Simulation summary

With r2SCAN meta-GGA, we obtain for PbY2Si in Amm2, #38 a polycrystalline transverse sound velocity of 2.571 km/s and a Debye temperature derived from elastic moduli of 289.1 K.
With PET-OMat-S (machine-learned potential), we obtain for ZnAuZr6 in Pm-3, #200 a Hill-averaged shear modulus GH of 51.90 GPa, a Young's modulus (Voigt–Reuss–Hill average) of 133.4 GPa, a stiffness matrix element C11 of 215.6 GPa, a stiffness matrix element C12 of 47.26 GPa, a stiffness matrix element C44 of 37.16 GPa and a νH of 0.285.
With DFT (PBEsol), we obtain for cubic K2TeBr6 a calculated Eg of 1.76 eV. Measurements on K2TeBr6 (P21/c) find an optical gap of 2.17 eV (optical).
With r2SCAN meta-GGA, we obtain for Zn2CuAu in Pmmn, #59 (under biaxial strain of -2.4% in the (001) plane, other dimensions fixed) a lowest Γ-point phonon frequency excluding acoustic modes (imaginary reported as negative) of 70.46 cm⁻¹.